First-principles data

In experiments on LuPrSe3 (Cmcm), a = 4.005, b = 12.996, c = 9.865 Å (193 K, diffraction, on the paper's own axes). At the vdW-DF-cx level, orthorhombic LuPrSe3 (Cmcm) shows a length of lattice vector a of 4.005 Å, a b lattice parameter of 12.933 Å and a lattice parameter c of 9.899 Å.
Measurements on Fe12O19Sr (P63/mmc) find a = 5.88, c = 23.22 Å (combustion-synthesised fine powder, ODH fuel, X-ray diffraction). According to DFT (LDA), hexagonal Fe12O19Sr (P63/mmc) has a length of lattice vector a of 5.469 Å and a lattice parameter c of 21.847 Å.
When InN (P63mc) is measured, a = 3.533, c = 5.692 Å. According to hybrid DFT (HSE06), InN has a length of lattice vector a of 3.538 Å and a lattice parameter c of 5.702 Å.
Experiment gives YAsO4 (I41/amd) a = 7.039, c = 6.272 Å (chernovite, single crystal). According to revTPSS, zircon-type YAsO4 (I41/amd) has a length of lattice vector a of 7.105 Å and a lattice parameter c of 6.313 Å.
When AgSe2Tl (P-31m) is measured, a = 9.7, c = 8.25 Å (298 K). At the DFT (LDA) level, trigonal AgSe2Tl (P-31m) (remark: it relaxed far from the starting structure) shows a length of lattice vector a of 10.015 Å and a lattice parameter c of 7.265 Å.
In experiments on NiSnTi (F-43m), a = 5.94 Å (half-Heusler). According to r2SCAN+D4, half-Heusler NiSnTi has a length of lattice vector a of 5.890 Å.
Experiment gives AlN3Ti4 (P63/mmc) a = 2.99, c = 23.37 Å. At the r2SCANh level, hexagonal AlN3Ti4 (P63/mmc) shows a length of lattice vector a of 2.971 Å and a lattice parameter c of 23.334 Å.
As measured, B8Ce15N25 (R-3c) has a = 14.5, c = 21.155 Å (diffraction). At the DFT (LDA) level, rhombohedral B8Ce15N25 (R-3c) shows a length of lattice vector a of 13.855 Å and a lattice parameter c of 20.519 Å.
Experiment gives Ge2MnNa2Se6 (I4/mcm) a = 7.772, c = 19.077 Å (153 K, diffraction). At the vdW-DF-cx level, tetragonal Ge2MnNa2Se6 (I4/mcm) shows a length of lattice vector a of 7.709 Å and a lattice parameter c of 18.842 Å.
As measured, AgAlSe2 (I-42d) has a = 5.968, c = 10.77 Å (chalcopyrite, 298 K). At the DFT (PBE) level, chalcopyrite AgAlSe2 shows a length of lattice vector a of 6.028 Å and a lattice parameter c of 11.122 Å.
In the lab, EuGe3Ir (I4mm) shows a = 4.43, c = 10.041 Å (tetragonal BaNiSn3-type, powder XRD). At the DFT (r2SCAN) level, tetragonal EuGe3Ir (I4mm) shows a length of lattice vector a of 4.426 Å and a lattice parameter c of 10.055 Å.
According to vdW-DF3-opt2, trigonal SSeZr (P3m1) has a length of lattice vector a of 3.705 Å and a lattice parameter c of 5.953 Å.